First-principles data

magnesite (MgCO3) [R-3c] | vdW-DF3-opt2 | K0 112 GPa [lab value: bulk modulus = 113.8 GPa (calcite-type rhombohedral, acoustic measurement)]
Fe2TiO4 [Imma] | r2SCANh | unit-cell parameter a 5.833 Å | b 5.939 Å | lattice parameter c 8.837 Å
TmNi2B2C [I4/mmm] | PBEsol | cell volume per atom 10.3 Å3/atom
TlHgCl3 [Pnma] | SCAN | cell volume per atom 28.2 Å3/atom